First-principles data

- TiZrSnS6 [R3]: DFT-PBEsol (remark: doubtful: it includes the strain energy of another functional's geometry) ΔEf -1.06 eV per atom
- ZrHf2GeO8 [Cmmm]: DFT (r2SCAN) ΔEf -3.29 eV per atom
- IrBO3 [R-3c]: DFT (r2SCAN) calculated Eg (direct) 2.069 eV
- anti-ReO3 Cu3N, applied [001]–[110] shear of +1.8%: M06 calculated Eg (direct) 2.514 eV [experiment: Cu3N (cubic anti-ReO3, Pm-3m): smallest direct gap 1.68 eV (film, 300 K, FTIR transmission and reflection)]
- Mg2PdO4 [Cmmm]: hybrid DFT (HSE06) ΔEf -1.83 eV per atom
- Ge2C3 [Imm2]: r2SCAN+rVV10 DOS within ~0.2 eV of EF 0.138 states/eV per atom
- Ni2Pt3CoSi3 [Imm2], uniaxial strain ε = +1.5% along [001]: DFT (LDA) DOS within ~0.2 eV of EF 0.700 states/eV per atom
- SnIn2Br4 [C2/m]: PET-OMat-S (machine-learned potential) (remark: without LO-TO splitting) ω_max(Γ) 118 1/cm